Relaxed structures from a DFT study of interstitial Ni in AlF3 (R-3c)

They can include metastable forms and reference structures, such as a clean host or a free molecule. Learned potentials proposed many of the starting structures, and made any amorphous part.

A periodic cell (Al16F48Ni, charge -1, atomic moments summing to 1 μB), relaxed in r2SCAN with forces of up to 0.15 eV/Å left:
65
Lattice="-4.884 -8.4593 0 -9.768 0 0 -4.884 -2.8198 -8.323" pbc="T T T"
Al -12.177 -7.091 -8.314
F -11.04 -8.142 -7.433
F -6.307 -3.233 -7.384
F -9.297 -9.996 -7.283
F -14.147 -9.943 -7.307
F -15.937 -8.198 -7.346
F -8.605 -7.575 -7.255
F -11.691 -5.694 -7.29
F -13.601 -3.973 -7.296
F -8.723 -4 -7.34
F -11.142 -3.229 -7.3
F -13.512 -7.437 -7.178
F -6.885 -5.751 -7.23
Al -9.723 -8.578 -6.273
Al -7.278 -4.276 -6.302
Al -14.555 -8.531 -6.233
Al -12.18 -4.3 -6.243
F -7.733 -2.804 -5.397
F -15.627 -9.617 -5.297
F -10.866 -9.512 -5.33
F -10.121 -7.096 -5.339
F -5.789 -4.531 -5.34
F -13.18 -8.873 -5.178
F -15.044 -7.123 -5.225
F -13.188 -5.383 -5.203
F -10.739 -4.648 -5.216
F -12.591 -2.891 -5.201
F -8.354 -8.943 -5.146
F -8.287 -5.268 -5.113
Al -9.796 -5.791 -4.179
Al -12.085 -1.481 -4.172
Al -14.649 -5.728 -4.107
Al -7.329 -1.594 -4.101
F -5.763 -2.335 -3.413
F -11.281 -6.211 -3.277
F -6.742 -8.5 -3.201
F -8.831 -6.932 -3.183
F -11.044 -2.603 -3.24
F -11.742 -8.636 -3.067
F -13.643 -6.854 -3.1
Ni -6.837 -5.005 -3.126
F -4.192 -4.267 -3.097
F -7.746 -3.258 -3.106
F -8.934 -1.458 -3.131
F -9.585 -4.531 -2.965
F -3.529 -1.785 -2.924
Al -7.224 -7.076 -2.182
Al -9.619 -2.87 -2.163
Al -12.19 -7.184 -2.105
Al -4.703 -2.85 -2.112
F -5.96 -3.872 -1.216
F -8.256 -8.17 -1.086
F -10.725 -7.456 -1.072
F -5.825 -7.437 -1.059
F -12.535 -5.724 -1.083
F -10.175 -1.478 -1.07
F -5.244 -1.466 -1.076
F -13.152 -8.217 -1.012
F -10.776 -3.852 -1.044
F -7.82 -5.692 -0.943
F -3.472 -3.266 -0.903
F -8.4 -3.168 -0.86
Al -12.115 -4.329 -0.005
Al -9.736 -0.095 -0.042
Al -4.81 -0.052 -0.043

A periodic cell (Al38F114Ni, charge -1, atomic moments summing to 1 μB), relaxed in r2SCAN with forces of up to 0.12 eV/Å left:
153
Lattice="0 0 -12.4844 7.326 9.8692 4.1615 12.21 -1.4099 -4.1615" pbc="T T T"
F 12.669 -0.024 -15.622
Al 12.267 1.452 -14.639
F 11.23 0.362 -13.553
F 6.312 0.336 -13.529
F 8.756 1.063 -13.539
F 13.664 1.066 -13.516
F 11.688 2.822 -13.396
F 16.076 5.283 -13.41
Al 4.885 -0.004 -12.488
Al 9.806 0.01 -12.516
Al 12.195 4.249 -12.455
F 10.825 -1.061 -11.482
F 8.369 3.149 -11.465
F 13.292 3.193 -11.491
F 15.702 7.371 -11.465
F 3.467 -0.356 -11.45
F 8.389 -0.377 -11.447
F 5.324 1.397 -11.444
F 10.2 1.41 -11.448
F 3.481 3.128 -11.439
F 5.931 3.862 -11.443
F 15.728 3.86 -11.413
F 12.695 5.639 -11.433
F 18.137 8.097 -11.45
F 10.827 3.912 -11.333
Al 4.905 2.811 -10.407
Al 9.775 2.813 -10.401
Al 14.681 2.807 -10.413
Al 12.23 7.048 -10.407
Al 17.126 7.041 -10.409
F 2.029 -0.007 -9.374
F 6.929 0.015 -9.406
F 11.808 -0.006 -9.388
F 3.908 1.736 -9.358
F 8.772 1.744 -9.363
F 13.64 1.761 -9.384
F 6.335 2.472 -9.357
F 11.2 2.461 -9.354
F 4.497 4.221 -9.357
F 9.326 4.22 -9.359
F 14.268 4.226 -9.391
F 6.321 5.99 -9.371
F 11.215 5.97 -9.37
F 16.103 5.979 -9.379
F 13.677 6.727 -9.387
F 11.794 8.455 -9.376
F 16.703 8.462 -9.388
F 8.774 6.705 -9.348
Al 2.464 1.401 -8.34
Al 7.34 1.385 -8.332
Al 12.223 1.394 -8.335
Al 4.927 5.618 -8.303
Al 9.779 5.624 -8.325
Al 14.675 5.639 -8.346
Al 7.353 9.859 -8.328
F 13.201 5.287 -7.404
F 3.469 0.331 -7.289
F 8.364 0.293 -7.321
F 13.233 0.324 -7.306
F 5.915 1.026 -7.299
F 1.046 1.07 -7.284
F 10.797 1.066 -7.298
F 2.892 2.805 -7.281
F 7.756 2.783 -7.27
F 12.62 2.796 -7.278
F 5.931 4.535 -7.292
F 10.769 4.508 -7.321
F 15.677 4.568 -7.299
F 8.347 5.282 -7.281
F 5.361 7.024 -7.258
F 10.203 7.027 -7.292
F 15.09 7.031 -7.289
F 8.37 8.782 -7.302
F 13.262 8.811 -7.346
Al 0.035 -0.003 -6.272
Al 4.897 -0.037 -6.256
Al 9.802 -0.028 -6.275
Al 12.228 4.253 -6.297
Al 14.648 8.442 -6.252
Al 7.343 4.209 -6.236
Al 9.793 8.437 -6.232
F 11.781 5.729 -5.405
F 9.364 1.412 -5.297
F 13.71 3.978 -5.344
F 18.541 7.387 -5.263
F 13.542 7.46 -5.299
F 6.342 -0.352 -5.211
F 11.216 -0.353 -5.208
F 4.488 1.395 -5.223
F 14.236 1.399 -5.219
F 6.325 3.146 -5.191
F 3.884 3.867 -5.194
F 8.775 3.869 -5.225
F 6.903 5.618 -5.205
F 16.675 5.639 -5.19
F 8.737 7.37 -5.238
F 6.321 8.106 -5.181
F 11.197 8.115 -5.2
F 16.056 8.078 -5.164
F 11.222 3.242 -5.112
Al 9.71 2.748 -4.163
Al 4.89 2.795 -4.157
Al 7.339 7.026 -4.154
Al 17.163 7.05 -4.178
Al 14.614 2.805 -4.099
Al 12.162 6.935 -4.094
F 13.717 6.224 -3.362
F 8.212 2.358 -3.253
F 17.632 8.489 -3.178
F 7.744 -0.054 -3.099
F 2.885 -0.001 -3.128
F 10.657 1.62 -3.148
F 5.844 1.7 -3.101
F 3.443 2.47 -3.142
Ni 12.658 3.52 -3.113
F 5.301 4.204 -3.107
F 15.298 4.27 -3.096
F 11.756 5.262 -3.113
F 8.341 5.96 -3.136
F 5.907 6.68 -3.105
F 10.537 7.066 -3.127
F 12.625 8.407 -3.096
F 7.772 8.451 -3.138
F 9.88 4.047 -2.985
F 15.953 6.76 -2.929
Al 2.449 1.408 -2.086
Al 7.309 1.38 -2.087
Al 4.867 5.617 -2.06
Al 9.85 5.674 -2.136
Al 14.794 5.673 -2.099
F 13.56 4.627 -1.175
F 1.444 0.319 -1.066
F 6.94 2.821 -1.068
F 16.112 8.803 -1.051
F 3.88 1.065 -1.043
F 3.851 4.551 -1.037
F 8.741 4.654 -1.011
F 6.289 5.287 -1.012
F 14.265 7.037 -1.037
F 9.321 7.06 -1.018
F 11.222 8.797 -1.019
F 8.771 9.532 -1.039
F 11.102 5.353 -0.858
Al 7.353 4.236 -0.01
Al 9.784 8.448 -0.005
Al 14.674 8.443 -0.01
F 6.013 7.38 0.966
F 10.802 7.383 1.044
F 13.235 8.106 1.023
F 7.773 5.613 1.084
F 8.385 8.129 1.074
Al 7.363 7.044 2.079
F 6.915 8.45 3.114

A periodic cell (Al16F48Ni, charge +1, atomic moments summing to 1 μB), relaxed in r2SCAN with forces of up to 0.14 eV/Å left:
65
Lattice="-4.884 -8.4593 0 -9.768 0 0 -4.884 -2.8198 -8.323" pbc="T T T"
Al -19.524 -11.269 -8.32
Al -14.661 -11.275 -8.322
Al -17.094 -7.067 -8.317
Al -12.213 -7.05 -8.317
F -14.214 -9.877 -7.284
F -9.328 -9.868 -7.29
F -16.093 -8.14 -7.291
F -11.197 -8.125 -7.302
F -13.651 -7.389 -7.302
F -8.764 -7.373 -7.278
F -6.897 -5.651 -7.277
F -11.784 -5.631 -7.308
F -13.654 -3.9 -7.285
F -8.772 -3.904 -7.281
F -11.209 -3.143 -7.297
F -6.318 -3.141 -7.29
Al -14.661 -8.464 -6.265
Al -9.765 -8.469 -6.262
Al -12.206 -4.218 -6.269
Al -7.322 -4.226 -6.305
F -15.656 -9.529 -5.207
F -10.78 -9.534 -5.209
F -13.224 -8.765 -5.214
F -8.342 -8.79 -5.206
F -10.217 -7.068 -5.215
F -15.07 -7.045 -5.225
F -13.179 -5.315 -5.22
F -8.328 -5.282 -5.156
F -10.772 -4.569 -5.228
F -5.881 -4.584 -5.215
F -12.634 -2.824 -5.21
F -7.736 -2.804 -5.216
Al -17.097 -9.868 -4.185
Al -12.221 -9.797 -4.187
Al -14.572 -5.673 -4.195
Al -9.848 -5.683 -4.186
Ni -7.324 -4.214 -3.368
F -11.773 -8.451 -3.117
F -6.908 -8.463 -3.129
F -13.63 -6.734 -3.125
F -8.745 -6.674 -3.133
F -11.233 -5.976 -3.123
F -6.269 -6.02 -3.128
F -9.415 -4.224 -3.133
F -4.481 -4.233 -3.134
F -11.214 -2.474 -3.125
F -6.323 -2.466 -3.105
F -8.753 -1.764 -3.131
F -3.875 -1.747 -3.129
Al -12.211 -7.054 -2.057
Al -7.329 -7.097 -2.059
Al -9.819 -2.781 -2.055
Al -4.83 -2.804 -2.055
F -7.736 -5.644 -1.062
F -5.897 -3.88 -1.065
F -8.35 -3.168 -1.067
F -13.21 -8.14 -1.041
F -8.339 -8.143 -1.041
F -10.766 -7.376 -1.044
F -5.886 -7.386 -1.04
F -12.651 -5.642 -1.04
F -10.784 -3.893 -1.036
F -3.429 -3.154 -1.031
F -10.212 -1.391 -1.033
F -5.307 -1.408 -1.042

A periodic cell (Al16F48Ni, charge -1, net moment 1 μB), relaxed in HSE06 with forces of up to 0.19 eV/Å left:
65
Lattice="-4.884 -8.4593 0 -9.768 0 0 -4.884 -2.8198 -8.323" pbc="T T T"
Al -12.175 -7.094 -8.319
F -15.929 -8.186 -7.354
F -11.032 -8.128 -7.43
F -6.303 -3.25 -7.389
F -9.311 -9.997 -7.275
F -14.157 -9.944 -7.312
F -8.595 -7.592 -7.257
F -11.704 -5.698 -7.29
F -13.596 -3.969 -7.292
F -8.715 -3.992 -7.34
F -11.131 -3.247 -7.3
F -13.506 -7.451 -7.185
F -6.901 -5.751 -7.229
Al -9.723 -8.577 -6.268
Al -7.277 -4.277 -6.297
Al -14.556 -8.533 -6.237
Al -12.181 -4.306 -6.241
F -7.718 -2.797 -5.407
F -15.643 -9.609 -5.309
F -10.874 -9.496 -5.325
F -10.101 -7.09 -5.336
F -5.798 -4.55 -5.333
F -13.189 -8.885 -5.18
F -15.038 -7.129 -5.232
F -13.202 -5.378 -5.201
F -10.746 -4.66 -5.215
F -12.58 -2.896 -5.204
F -8.358 -8.952 -5.145
F -8.3 -5.263 -5.126
Al -9.791 -5.785 -4.175
Al -12.088 -1.484 -4.174
Al -14.658 -5.749 -4.101
Al -7.34 -1.601 -4.094
F -5.765 -2.318 -3.408
F -11.269 -6.22 -3.271
F -6.75 -8.507 -3.204
F -8.813 -6.911 -3.178
F -11.042 -2.593 -3.239
F -11.755 -8.637 -3.066
F -13.633 -6.852 -3.096
Ni -6.849 -4.982 -3.129
F -4.218 -4.273 -3.1
F -7.745 -3.263 -3.112
F -8.941 -1.448 -3.13
F -9.603 -4.522 -2.964
F -3.525 -1.798 -2.923
Al -7.2 -7.076 -2.189
Al -9.615 -2.859 -2.168
Al -12.185 -7.186 -2.102
Al -4.709 -2.852 -2.116
F -5.955 -3.86 -1.2
F -8.254 -8.15 -1.089
F -10.723 -7.465 -1.07
F -5.821 -7.445 -1.052
F -12.516 -5.723 -1.084
F -10.164 -1.476 -1.065
F -5.227 -1.465 -1.075
F -13.15 -8.201 -0.999
F -7.801 -5.692 -0.951
F -10.784 -3.832 -1.045
F -3.484 -3.28 -0.906
F -8.411 -3.183 -0.859
Al -12.115 -4.326 -0.009
Al -9.734 -0.096 -0.037
Al -4.804 -0.054 -0.044

A periodic cell (Al16F48Ni), relaxed in DD-RSH-CAM with forces of up to 0.14 eV/Å left:
65
Lattice="-4.884 -8.4593 0 -9.768 0 0 -4.884 -2.8198 -8.323" pbc="T T T"
Al -12.213 -7.063 -8.301
Al -9.779 -2.832 -8.321
F -14.384 -9.884 -7.29
F -9.487 -9.872 -7.307
F -16.018 -8.015 -7.294
F -11.128 -7.996 -7.272
F -13.574 -7.534 -7.278
F -8.685 -7.525 -7.279
F -11.948 -5.65 -7.271
F -7.05 -5.651 -7.316
F -13.56 -3.759 -7.295
F -8.676 -3.769 -7.311
F -11.121 -3.299 -7.27
F -6.234 -3.295 -7.288
Al -14.66 -8.477 -6.254
Al -9.769 -8.48 -6.255
Al -7.329 -4.243 -6.277
Al -12.216 -4.24 -6.25
F -8.47 -5.212 -5.296
F -5.945 -4.755 -5.284
F -7.606 -2.793 -5.273
F -15.745 -9.411 -5.21
F -10.866 -9.412 -5.241
F -8.42 -8.959 -5.213
F -13.307 -8.933 -5.212
F -14.914 -7.069 -5.226
F -10.061 -7.091 -5.2
F -13.294 -5.177 -5.214
F -10.878 -4.737 -5.208
F -12.479 -2.837 -5.207
Al -12.217 -9.857 -4.18
Al -14.634 -5.667 -4.187
Al -9.802 -5.689 -4.19
Al -12.214 -1.43 -4.171
F -11.96 -8.431 -3.157
F -7.085 -8.497 -3.117
F -13.535 -6.565 -3.144
F -8.711 -6.637 -3.132
F -6.155 -6.273 -3.124
F -11.123 -6.124 -3.112
Ni -7.451 -4.312 -3.123
F -9.602 -4.228 -3.144
F -4.64 -4.241 -3.132
F -11.124 -2.343 -3.125
F -6.144 -2.173 -3.122
F -3.765 -1.92 -3.113
F -8.702 -1.841 -3.109
Al -12.216 -7.059 -2.085
Al -7.342 -7.103 -2.072
Al -9.795 -2.8 -2.066
Al -4.873 -2.82 -2.071
F -13.313 -8.003 -1.063
F -8.432 -8.014 -1.051
F -10.867 -3.776 -1.051
F -5.992 -7.559 -1.031
F -10.873 -7.541 -1.034
F -12.493 -5.657 -1.039
F -7.591 -5.701 -0.976
F -5.941 -3.74 -0.969
F -8.464 -3.283 -0.97
F -3.522 -3.309 -1.048
F -10.066 -1.415 -1.029
F -5.149 -1.422 -1.02
Al -12.215 -4.248 -0.005
Al -9.77 -0.008 -0.003

A periodic cell (Al16F48Ni, charge -1, net moment 1 μB), relaxed in DD-RSH-CAM:
65
Lattice="-4.884 -8.4593 0 -9.768 0 0 -4.884 -2.8198 -8.323" pbc="T T T"
Al -12.162 -7.101 -8.32
F -15.844 -8.068 -7.378
F -10.965 -8.018 -7.405
F -6.242 -3.388 -7.403
F -14.265 -9.949 -7.311
F -8.52 -7.741 -7.262
F -11.83 -5.693 -7.3
F -13.536 -3.875 -7.294
F -8.661 -3.89 -7.331
F -11.079 -3.334 -7.298
F -9.465 -10.012 -7.244
F -13.424 -7.571 -7.185
F -7.04 -5.767 -7.236
Al -7.277 -4.289 -6.303
Al -9.728 -8.572 -6.249
Al -14.555 -8.543 -6.246
Al -12.179 -4.307 -6.246
F -7.545 -2.797 -5.42
F -15.726 -9.493 -5.317
F -10.914 -9.372 -5.271
F -9.951 -7.077 -5.327
F -5.857 -4.675 -5.337
F -13.267 -9.017 -5.179
F -14.907 -7.134 -5.237
F -13.247 -5.288 -5.201
F -10.806 -4.758 -5.224
F -12.475 -2.901 -5.213
F -8.425 -9.05 -5.127
F -8.356 -5.156 -5.134
Al -9.774 -5.758 -4.178
Al -12.109 -1.49 -4.178
Al -14.654 -5.764 -4.113
Al -7.342 -1.614 -4.079
F -11.173 -6.299 -3.255
F -5.797 -2.212 -3.323
F -6.885 -8.524 -3.185
F -8.752 -6.77 -3.154
F -7.716 -3.289 -3.173
F -11.009 -2.488 -3.245
F -11.87 -8.62 -3.061
F -13.553 -6.739 -3.11
Ni -6.849 -4.981 -3.144
F -4.371 -4.25 -3.13
F -8.899 -1.522 -3.103
F -9.668 -4.449 -3.015
F -3.511 -1.925 -2.95
Al -7.188 -7.085 -2.18
Al -9.642 -2.859 -2.16
Al -12.169 -7.178 -2.104
Al -4.733 -2.855 -2.104
F -6.006 -3.766 -1.183
F -8.308 -8.071 -1.091
F -10.771 -7.568 -1.066
F -12.389 -5.717 -1.104
F -10.862 -3.732 -1.07
F -5.105 -1.471 -1.051
F -13.209 -8.074 -0.99
F -5.879 -7.554 -1.05
F -7.653 -5.706 -0.953
F -10.029 -1.481 -1.049
F -3.554 -3.404 -0.919
F -8.458 -3.329 -0.908
Al -12.12 -4.332 -0.017
Al -9.727 -0.095 -0.027
Al -4.802 -0.056 -0.039

A periodic cell (Al16F48Ni), relaxed in DD-RSH-CAM with forces of up to 0.12 eV/Å left:
65
Lattice="-4.884 -8.4593 0 -9.768 0 0 -4.884 -2.8198 -8.323" pbc="T T T"
Al -12.216 -7.067 -8.299
F -14.382 -9.887 -7.284
F -9.5 -9.872 -7.309
F -16.025 -8.028 -7.295
F -11.132 -7.988 -7.254
F -13.58 -7.535 -7.279
F -8.69 -7.526 -7.284
F -7.048 -5.661 -7.303
F -11.963 -5.648 -7.283
F -13.561 -3.752 -7.294
F -8.673 -3.771 -7.326
F -11.12 -3.307 -7.276
F -6.233 -3.305 -7.283
Al -14.667 -8.476 -6.255
Al -9.768 -8.48 -6.253
Al -12.222 -4.241 -6.253
Al -7.334 -4.249 -6.282
F -8.479 -5.192 -5.295
F -5.959 -4.745 -5.262
F -7.607 -2.793 -5.271
F -15.743 -9.408 -5.202
F -10.863 -9.415 -5.227
F -8.418 -8.966 -5.225
F -13.307 -8.92 -5.212
F -14.922 -7.061 -5.24
F -10.038 -7.097 -5.185
F -13.312 -5.173 -5.223
F -10.89 -4.76 -5.23
F -12.47 -2.841 -5.201
Al -12.228 -9.845 -4.189
Al -14.639 -5.67 -4.177
Al -9.803 -5.673 -4.188
Al -12.22 -1.425 -4.17
F -13.516 -6.588 -3.17
F -9.696 -4.229 -3.155
F -11.943 -8.467 -3.132
F -7.122 -8.492 -3.121
F -8.672 -6.56 -3.128
F -6.123 -6.32 -3.111
F -11.116 -6.164 -3.12
F -4.584 -4.254 -3.114
Ni -7.316 -4.134 -3.135
F -11.142 -2.317 -3.101
F -6.18 -2.263 -3.135
F -8.707 -1.853 -3.122
F -3.792 -1.914 -3.128
Al -12.217 -7.066 -2.086
Al -7.333 -7.085 -2.073
Al -9.801 -2.818 -2.074
Al -4.851 -2.831 -2.063
F -13.321 -8.003 -1.068
F -8.449 -8.002 -1.065
F -12.501 -5.654 -1.051
F -6.004 -7.578 -1.02
F -10.882 -7.537 -1.024
F -7.58 -5.71 -0.956
F -10.865 -3.779 -1.035
F -5.93 -3.738 -0.959
F -8.46 -3.295 -0.983
F -3.507 -3.291 -1.036
F -10.055 -1.428 -1.026
F -5.157 -1.417 -1.044
Al -12.214 -4.255 -0.003
Al -9.772 -0.014 -0.004
Al -4.897 -0.01 -0.005

A periodic cell (Al16F48Ni, charge -2), relaxed in DD-RSH-CAM with forces of up to 0.13 eV/Å left:
65
Lattice="-4.884 -8.4593 0 -9.768 0 0 -4.884 -2.8198 -8.323" pbc="T T T"
Al -12.165 -7.093 -8.305
F -6.327 -3.345 -7.504
F -15.845 -8.061 -7.365
F -10.975 -8.029 -7.39
F -14.279 -9.929 -7.314
F -8.522 -7.767 -7.253
F -7.06 -5.777 -7.268
F -11.819 -5.672 -7.297
F -13.54 -3.875 -7.305
F -8.697 -3.886 -7.327
F -11.103 -3.303 -7.295
F -9.473 -10.029 -7.224
F -13.43 -7.502 -7.115
Al -7.269 -4.293 -6.327
Al -9.739 -8.578 -6.242
Al -14.554 -8.52 -6.214
Al -12.182 -4.298 -6.239
F -5.735 -4.625 -5.636
F -7.532 -2.799 -5.454
F -10.012 -7.062 -5.374
F -15.733 -9.516 -5.321
F -10.915 -9.378 -5.261
F -13.274 -9.051 -5.161
F -14.912 -7.14 -5.202
F -13.202 -5.296 -5.207
F -8.388 -5.175 -5.2
F -10.798 -4.72 -5.213
F -12.502 -2.885 -5.219
F -8.432 -9.04 -5.115
Al -9.768 -5.774 -4.192
Al -12.115 -1.499 -4.165
Al -4.9 -5.643 -4.121
Al -7.32 -1.666 -4.066
F -11.216 -6.255 -3.268
F -11.023 -2.551 -3.257
F -5.726 -2.193 -3.325
F -6.82 -8.576 -3.178
F -8.899 -6.911 -3.213
F -7.634 -3.262 -3.218
F -11.888 -8.633 -3.066
F -13.582 -6.737 -3.101
Ni -6.856 -5.042 -3.094
F -4.055 -4.173 -3.057
F -8.919 -1.561 -3.09
F -9.589 -4.464 -3.017
F -3.488 -1.851 -2.892
Al -7.209 -7.132 -2.178
Al -9.665 -2.878 -2.151
Al -12.199 -7.172 -2.127
Al -4.705 -2.878 -2.096
F -8.315 -8.097 -1.081
F -10.788 -7.561 -1.079
F -12.406 -5.727 -1.084
F -10.857 -3.775 -1.08
F -5.972 -3.735 -1.108
F -13.208 -8.092 -0.989
F -5.857 -7.564 -1.046
F -10.048 -1.507 -1.043
F -5.123 -1.461 -1.047
F -3.546 -3.361 -0.854
F -8.443 -3.305 -0.93
F -7.77 -5.688 -0.813
Al -12.129 -4.342 -0.012
Al -9.744 -0.103 -0.029
Al -4.818 -0.048 -0.041
